Calculated properties

DFT-LDA run on rhombohedral MgMnC2O6 (space group R-3), (10-10) biaxial strain, ε = -1% finished: total magnetic moment per atom = 0.5 Bohr magnetons per atom
PET-OMat-S (machine-learned potential) run on tetragonal Ti6Mo3WAl2 (space group I4mm) finished: G_VRH = 21.74 GPa, aggregate Young's modulus Y (VRH) = 61.98 GPa, largest normal-mode wavenumber at the simulation cell's Brillouin-zone center = 311.3 cm⁻¹, mixing energy relative to Ti3Mo2Al and Ti3W2Al in the P4/mmm structure = 2.185 meV/atom, Hill-averaged Poisson ratio = 0.426, longitudinal sound velocity vl (polycrystalline) = 4.909 km/s
r2SCAN+D3(BJ) run on triclinic NaAlP2Se3S3 (space group P1) finished: mean atomic volume = 22 Å^3/atom
PET-OMat-S (machine-learned potential) run on tetragonal AgAuIn2Se4 (space group I-4) finished: mean atomic volume = 29 Å^3/atom
DD-PBE0 run on trigonal RbGeSbBr6 (space group P312), [0001] axis strained uniaxially by +1% finished: calculated E_gap = 4.2 eV
DFT (r2SCAN) run on tetragonal RuAl2 (space group I4/mmm) (remark: without LO-TO splitting) finished: highest Γ-point phonon frequency = 457 cm⁻¹
DFT (r2SCAN) run on Sc2Te3 (space group R-3c) finished: mean atomic volume = 31 Å^3/atom; vs measured: Sc2Te3 (Fddd): volume 29.41 Å³/atom (298 K, diffraction)
DFT (PBEsol) run on Cs2Li3AgCl4I2 (space group P1) finished: relative permittivity εr (electronic contribution, averaged over directions) = 2.979, long-wavelength index of refraction (isotropic average) = 1.726
DFT (r2SCAN) run on tetragonal CuRh3 (space group I4/mmm), fixed IrRh3 cell finished: ρab (phonon-limited, 300 K) = 11.40 uOhm cm, ρph(300 K) along c = 33.12 uOhm cm, λep = 0.392, electronic mean free path at T = 300 K = 5.418 nm
AM05 run on rhombohedral LaNiAl4Ge2 (space group R-3m), (0001) biaxial strain, ε = +2% finished: calculated E_gap = 0.0 eV
DFT (r2SCAN) run on trigonal GaAlBAs3 (space group P3m1), under 5 GPa pressure finished: mean atomic volume = 19 Å^3/atom
LDA+U run on tetragonal Cu6TaVTe8 (space group P-4m2) finished: average electron effective mass = 1.68 m_e
BLYP run on monoclinic TlGaCl2F4 (space group C2/m) finished: mean atomic volume = 19 Å^3/atom
r2SCAN-L run on monoclinic K3YLu2Te6 (space group C2/m) finished: mean atomic volume = 35 Å^3/atom
hybrid DFT (HSE06) run on InGa2Al2P3Sb2 (space group Cm) finished: mean atomic volume = 24 Å^3/atom
LDA (VWN) run on MgHfN2 (space group R-3m) finished: calculated E_gap = 1.1 eV